Calculated properties

We ran PET-OMat-S (machine-learned potential) on rhombohedral ordered MgS₀.₅Te₀.₅ (space group #160) and found that its volume is 28.4 Å³/atom. Experiment gives BaMnSb2 (I4/mmm) at ambient pressure a volume of 31.22 Å³/atom (diffraction). We ran SevenNet-0 (machine-learned potential) on BaMnSb2 (space group I4/mmm) (at 2 GPa) and found that its volume is 29.5 Å³/atom.